defect chalcopyrite ZnAl2Te4: theory against experiment

Lattice constant c
- calculated, HSE06: 11.87 Å
- calculated, r2SCAN: 11.9 Å
- calculated, PBEsol: 11.79 Å
- experiment: 12.05 Å (defect chalcopyrite, 298 K, structure assignment uncertain)
- experiment: 12.03 Å (chalcopyrite type)

Density
- calculated, PBEsol: 4.986 g/cm³
- calculated, HSEsol: 4.99 g/cm³
- calculated, r²SCANh: 4.82 g/cm³
- calculated, r²SCAN+rVV10: 4.91 g/cm³
- calculated, HSE06: 4.8 g/cm³
- calculated, HSE06+D3: 5.15 g/cm³
- calculated, r2SCAN: 4.81 g/cm³
- experiment: 4.95 g/cm³ (defect chalcopyrite (uncertain))
- experiment: 4.9 g/cm³
- experiment: 4.965 g/cm³ (chalcopyrite type, calculated from X-ray cell)

Lattice constant a
- calculated, r2SCAN: 6.042 Å
- calculated, HSE06: 6.037 Å
- calculated, PBEsol: 5.966 Å
- experiment: 5.904 Å (defect chalcopyrite, 298 K, structure uncertain)
- experiment: 5.94 Å (experimental value quoted from Hahn et al.)